C6H12N2O8 in P-1, #2 was studied in r2SCAN, where its computed smallest direct gap equals 4.091 eV.
Within B1WC, ordered In0.125Al0.875As in Pmm2, #25 is found to have a computed smallest direct gap of 2.110 eV.
Bi2YS4Cl in C2/m, #12 (at a pressure of 1.5 GPa) was studied in HSE06, where its computed smallest direct gap equals 2.780 eV.
Pb5HgSe6 in C2/m, #12 was studied in SCAN0, where its computed smallest direct gap equals 2.082 eV.
Li2Se2BiPS2 in Pm was studied in HSE06, where its computed smallest direct gap equals 0.304 eV.
Within RS-DDH, C14H14N4O4 in P-1, #2 is found to have a computed smallest direct gap of 4.636 eV.
Within B1WC, TiPt2S3Se3 in R3, #146 (lattice fixed to that of TiSn2S3Se3) is found to have a computed smallest direct gap of 1.818 eV.
Within GW (G₀W₀@HSE06), ordered AlP0.5As0.5 in Pmn2_1, #31 (uniaxial strain ε = +2.4% along [010]) is found to have a computed smallest direct gap of 2.575 eV.
scheelite CaWO4 was studied in AM05, where its computed smallest direct gap equals 4.044 eV.
Within HSE06, SnPtS4 in C2/m, #12 (lattice fixed to that of SnPtSe4) is found to have a computed smallest direct gap of 2.232 eV.
Within AM05, Li3AgAl4O8 in R-3m, #166 is found to have a computed smallest direct gap of 3.982 eV.
C7H8O2Te in P-1, #2 (uniaxial strain ε = -0.75% along [010]) was studied in HSEsol, where its computed smallest direct gap equals 2.949 eV.
LiAlSe2 in I-42d, #122 was studied in TASK, where its computed smallest direct gap equals 4.676 eV. As measured, LiAlSe2 (Pna21) has a band gap of 3.6 eV (powder, optical band gap).
SiO2 in Cc, #9 (shear strain of +3% between the [010] and [001] directions) was studied in DD-RSH-CAM, where its computed smallest direct gap equals 10.88 eV. Experimentally, unstrained SiO2 (P42/mnm) has an optical gap of 8.75 eV (single crystal, 290 K, optical absorption threshold).
Within HSEsol, K3Ag2AuAs2 in C2/m, #12 (biaxially strained by +2.4% in the (001) plane) is found to have a computed smallest direct gap of 1.646 eV.
AgNCO in Cmcm, #63 (at a pressure of 6 GPa) was studied in HSE06+D3, where its computed smallest direct gap equals 3.349 eV.
Within HISS, C12Cl8N4S2 in C2/m is found to have a computed smallest direct gap of 1.545 eV.
Within r2SCAN, P4SiSe8 in F-43m (on the lattice of V4SiSe8) is found to have a computed smallest direct gap of 1.414 eV.
Within r2SCAN+D3(BJ), Ga2Al2Se3S in P3m1 (at 3 GPa) is found to have a computed smallest direct gap of 2.017 eV.
Ga2ScAlO6 in C2/m was studied in GW (G₀W₀@HSE06), where its computed smallest direct gap equals 4.312 eV.
C3H3N7O3 in P-1 (-0.8% biaxial strain in the (100) plane) was studied in rVV10, where its computed smallest direct gap equals 2.790 eV.
Hg3PI3 in Pm, #6 (lattice fixed to that of Hg3AsI3) was studied in WC, where its computed smallest direct gap equals 0.572 eV.
Pb4GaTaO8 in Cmmm, #65 was studied in OFR2, where its computed smallest direct gap equals 1.840 eV.
C8H6F3NO in P-1, #2 (at a pressure of 4.5 GPa) was studied in LDA, where its computed smallest direct gap equals 2.982 eV.
Cs2CaZn2S4 in C2/m (+2% uniaxial strain along [010], other dimensions held) was studied in r2SCAN+D3(BJ)-ATM, where its computed smallest direct gap equals 3.119 eV.
Rb2BaPb2Te4 in C2/m, #12 was studied in HSE06, where its computed smallest direct gap equals 1.302 eV.
zinc-blende MgSe in F-43m, #216 (shear strain of +3.38% between the [001] and [110] directions) was studied in WC, where its computed smallest direct gap equals 2.354 eV. Experiment gives unstrained MgSe (zincblende, F-43m) a band gap of 4.0 eV.
Within HSE06+D3(BJ), GaAlNP in Pmn2_1, #31 is found to have a computed smallest direct gap of 0.600 eV and a median energy of the optical transitions of 6.218 eV.
Within HISS, Bi4As2S3 in P-3m1, #164 is found to have a computed smallest direct gap of 1.211 eV.
Within HSE06@PBE, a nanosheet of InGa2TeSe2 (uniaxial strain εyy = +1%, y in-plane and ⊥ shortest lattice vector) is found to have a computed smallest direct gap of 1.824 eV.
AuCl3 in P2_1/c, #14 was studied in HSE06+D3(BJ), where its computed smallest direct gap equals 2.375 eV.
InAl3As2Sb2 in P3m1 was studied in HSE06, where its computed smallest direct gap equals 0.388 eV.